Computed values

Crystal & Symmetry & Functional & Result & expt. \\
\hline
SiPS2 & P2/m & DFT-HSE06 & theoretical minimum direct energy gap 2.20 eV & - \\
Sn4SCl6 & No. 44 & HSEsol & theoretical minimum direct energy gap 2.65 eV; density 4.13 g/cm3; energy relative to competing phases 35 meV/atom & - \\
Na3Mn3BiP2 & No. 12 & DFT-r2SCAN & theoretical minimum direct energy gap 1.03 eV & - \\
Y3GaO6 & No. 36 & DFT-HSE06 & theoretical minimum direct energy gap 5.61 eV; density 5.44 g/cm3; energy relative to competing phases 6 meV/atom & band gap 5.49 eV (powder, UV-visible absorption) \\
Bi2Sn2Te5 & No. 164 & DFT-HSE06 & theoretical minimum direct energy gap 0.86 eV; density 6.83 g/cm3; energy relative to competing phases 3 meV/atom & - \\
TlCdO2Cl & No. 12 & DFT-HSE06 & theoretical minimum direct energy gap 2.23 eV; density 7.04 g/cm3; energy relative to competing phases 14 meV/atom & - \\
rhombohedral BiAlO3 & R3c & DFT-r2SCAN & theoretical minimum direct energy gap 3.53 eV & - \\
phosphoryl fluoride & No. 164 & DFT-HSE06 & theoretical minimum direct energy gap 8.14 eV & - \\
Li2MnV3O8 & No. 146 & r2SCAN+U & theoretical minimum direct energy gap 1.29 eV & - \\
RbZnBe3F9 & No. 188 & DFT-r2SCAN & theoretical minimum direct energy gap 7.05 eV & - \\
TlCu3S2 & No. 12 & DFT-HSE06 & theoretical minimum direct energy gap 1.36 eV & - \\
Rb2PdSe4S2 & No. 84 & r2SCAN+rVV10 & theoretical minimum direct energy gap 1.09 eV & - \\